| formula | symmetry | case | functional | remark | result | observed |
|---|---|---|---|---|---|---|
| WMoSTe₃ | Cm | - | r2SCAN+rVV10 | - | computed largest eigenvalue gap in the neighborhood of the Fermi level 0.417 eV; computed energy separation between the highest filled and lowest empty states 0.417 eV | - |
| 12R-Ba₄CeMn₃O₁₂ | - | N_O (6-fold site), 1 of 36 replaced | hybrid DFT (HSE06) | not the ground state; doubtful | computed largest eigenvalue gap in the neighborhood of the Fermi level 2.692 eV; computed energy separation between the highest filled and lowest empty states 2.692 eV; total magnetic moment per cell 26 Bohr magnetons; maximum atom-resolved spin moment 2.935 Bohr magnetons | - |
| beta-HgS | F4̄3m | Zr_Hg, dopant: Zr, 25% | DFT (r2SCAN) | - | computed largest eigenvalue gap in the neighborhood of the Fermi level 0.924 eV; computed energy separation between the highest filled and lowest empty states 0.000 eV | HgS (F-43m): optical gap = 0.54 eV (film, absorption edge from transmission and reflection) |
| MnSnF6 | P-1 | Cu substituting for Mn, 1 in 4 | LDA+U | doubtful | computed largest eigenvalue gap in the neighborhood of the Fermi level 1.550 eV | - |
| ordered Mg₀.₆₂₅Zn₀.₃₇₅O | R3̄m | - | hybrid DFT (HSE06) | - | computed largest eigenvalue gap in the neighborhood of the Fermi level 3.828 eV; computed energy separation between the highest filled and lowest empty states 3.828 eV | - |
| kaliochalcite (KH₃Cu₂S₂O₁₀) | - | - | DFT (r2SCAN) | - | computed largest eigenvalue gap in the neighborhood of the Fermi level 3.199 eV; computed energy separation between the highest filled and lowest empty states 1.199 eV | - |
| ScGaAl₂N₄ | Cmmm | - | hybrid DFT (HSE06) | - | computed largest eigenvalue gap in the neighborhood of the Fermi level 3.472 eV; computed energy separation between the highest filled and lowest empty states 3.472 eV | - |
| K2IrF6 | P-3m1 | - | r2SCAN0 | doubtful | computed largest eigenvalue gap in the neighborhood of the Fermi level 3.249 eV | - |
| Mo₄S₂Se₃Te₃ | P1 | Br_Te (site 3 of 3), 1 of 6 replaced | HSE06+D3(BJ) | - | computed largest eigenvalue gap in the neighborhood of the Fermi level 0.698 eV | - |
| BaGa2B2O7 | Cmcm | neutral Ga vacancy, 24-atom cell | SCAN+rVV10 | - | computed largest eigenvalue gap in the neighborhood of the Fermi level 2.922 eV; computed energy separation between the highest filled and lowest empty states 0.051 eV | - |
| BeZn₂Se₂Te | P3m1 | neutral V_Te, cell size N_atoms = 24 | TM | - | computed largest eigenvalue gap in the neighborhood of the Fermi level 1.663 eV; computed energy separation between the highest filled and lowest empty states 1.663 eV | - |
| SrBiO₂Br | P2₁/m | - | hybrid DFT (HSE06) | - | computed largest eigenvalue gap in the neighborhood of the Fermi level 4.624 eV; computed energy separation between the highest filled and lowest empty states 4.624 eV | - |
| K₂LiAs | Cmcm | neutral V_As, cell size N_atoms = 32 | DFT (PBEsol) | - | computed largest eigenvalue gap in the neighborhood of the Fermi level 0.525 eV; computed energy separation between the highest filled and lowest empty states 0.000 eV | - |
| Mg3Hg2Se5 | I-4m2 | - | r2SCAN+rVV10 | - | computed largest eigenvalue gap in the neighborhood of the Fermi level 0.978 eV; computed energy separation between the highest filled and lowest empty states 0.978 eV | - |
| Li₅CuO₄ | C2/m | - | r2SCAN+D4 | - | computed largest eigenvalue gap in the neighborhood of the Fermi level 1.405 eV; computed energy separation between the highest filled and lowest empty states 1.405 eV | - |
| Cd2Zn2S3Se | Amm2 | - | HSE12 | - | computed largest eigenvalue gap in the neighborhood of the Fermi level 2.393 eV; computed energy separation between the highest filled and lowest empty states 2.393 eV | - |